DFT results

DFT (LDA) gives In replacing Ge in GeSi₁₁ (space group R3) (1 of 4 replaced) (remark: doubtful: it includes the strain energy of another functional's geometry) a substitutional energy of 1.1 eV. HISS gives Nb replacing Ag (5-fold site) in Ag₆SiSO₈ (space group I4₁/amd) (1 of 12 replaced) (remark: doubtful: the moment doesn't fit the electron count, so bands are partly filled on this k-mesh) a calculated widest gap in the density of states around E_F of 0.580 eV, a calculated energy gap between occupied and unoccupied states of 0.000 eV, a net spin magnetisation per cell of 1 Bohr magnetons and a highest spin moment of any atom of 0.470 Bohr magnetons. N12 predicts that the (100) facet of TlFeSe₂ (space group C2/m) (10.3 Å thick film) (remark: not the ground state; doubtful) has an electron work function of 3.7 eV. DFT-HSE06 predicts that the (100) facet of CdZn₄S₃Se₂ (space group I-4m2) (7.8 Å thick film) has a calculated E_g (direct) of 2.654 eV. SevenNet-l3i5 (machine-learned potential) gives a neutral Ni vacancy (10-fold site) in Ni3Si4 (space group P-1) (35-atom cell, Ni-rich) a formation energy E_f of 1.4 eV. DFT-PBEsol predicts that the (100) facet of K₂LiScCl₆ (space group I4/m) (13.8 Å thick film) has an electron affinity (EA) of 3.7 eV. DFT-PBEsol predicts that Ti₃AsSe₃ (space group P6₃/m) has an E_form of -1.2 eV atom⁻¹. DFT-r2SCAN gives Re on a lattice site in hcp cobalt (space group P6₃/mmc) (1 of 36 replaced) an electronic density of states near the Fermi level (within about 0.4 eV) of 0.852 states/eV per atom, a spin polarization P close to the Fermi level of -56.69 %, a net spin magnetisation per cell of 57.62 Bohr magnetons and a highest spin moment of any atom of 1.822 Bohr magnetons. DFT-r2SCAN gives Sn substituting for Zr in a sheet of Hf3Zr2Se10 (1 in 4) a calculated widest gap in the density of states around E_F of 0.496 eV and a calculated energy gap between occupied and unoccupied states of 0.496 eV. OFR2 predicts that Bi replacing Sb (6-fold site) in kagome potassium vanadium antimonide (1 of 15 replaced) has an electronic density of states near the Fermi level (within about 0.4 eV) of 0.598 states/eV per atom. DFT-HSE06 gives the (110) facet of Cs₂NaCrF₆ (space group Fm-3m) (9.2 Å thick film) a surface energy per unit area of 0.4 J/m2. PBEsol+SOC gives RuInI6 (space group C2) a highest spin moment of any atom of 0.563 Bohr magnetons and a magnitude of the largest atomic orbital magnetic moment of 0.172 Bohr magnetons. PET-OMat-S (machine-learned potential) gives a neutral vacancy on the Ru sublattice in Y₃Ru₂Al₉ (space group Immm) (28-atom simulation cell, with respect to the elemental phases) a formation energy E_f of 2.2 eV. DFT-r2SCAN gives a neutral vacancy on the S sublattice (site 1 of 3) in a sheet of ordered PtS₁.₅Se₀.₅ (supercell size: 36 atoms) (remark: doubtful) an electron affinity (EA) of 5.0 eV. PBEsol+DMFT predicts that VRh3 (space group Pm-3m) has a max. long-lived d moment (PM state) of 0.112 Bohr magnetons and a largest unscreened (instantaneous) d-shell local moment of 1.850 Bohr magnetons. DFT-HSE06 predicts that the (001) facet of Rb₂VSe₅ (space group C2) (9.8 Å thick film) (remark: not the ground state; doubtful: the cell isn't fully relaxed) has a net magnetic moment μ of 0.1 Bohr magnetons per atom. DFT-HSE06 predicts that Y₃Co₂Sn₃ (space group C2/m) (remark: doubtful: it includes the strain energy of another functional's geometry) has an E_form of -0.4 eV atom⁻¹. DFT-PBEsol predicts that CsRbPdSe2 (space group C2/m) has a low-frequency dielectric constant of 10. DFT-HSE06 predicts that the (100) surface of CoPd3Ni4 (space group I4/mmm) (5.5 Å film) has a calculated band gap of 0.0 eV. AM05 gives A15 Mo3Si (space group Pm-3n) a volume per atom of 14 Å3/atom. Experimentally, Mo3Si (Pm-3n) has a volume of 14.58 Å³/atom (diffraction). DFT-PBEsol predicts that Rh₂CoCu₂Al₅ (space group Amm2) has an E_form of -0.6 eV atom⁻¹. r2SCAN+SOC predicts that the (010) facet of Ca₆PdAu₅ (space group Cmmm) (15.1 Å thick film) has an electronic density of states near the Fermi level (within about 0.2 eV) of 0.598 states/eV per atom. DFT-PBEsol gives YNi4Ga2Al (space group R-3m) a lowest ω_opt(Γ) (< 0 if imaginary) of 89.48 cm^-1. DFT (LDA) gives Mn₂Co₄Au₂N (space group I4/mmm) (remark: doubtful: it includes the strain energy of another functional's geometry) an E_form of 0.0 eV atom⁻¹.